Calculated properties

r2SCAN+U gives orthorhombic manganese(II) sulfate in Cmcm, #63 an average volume per atom of 12.1 Å3/atom. Measurements on it find a volume of 12.09 Å³/atom (diffraction).
r2SCAN gives a (10-14)-oriented rhombohedral AlScMg<sub>12</sub>Li<sub>2</sub>O<sub>16</sub> surface in R-3m, #166 an E<sub>surf</sub> of 1.06 J/m2.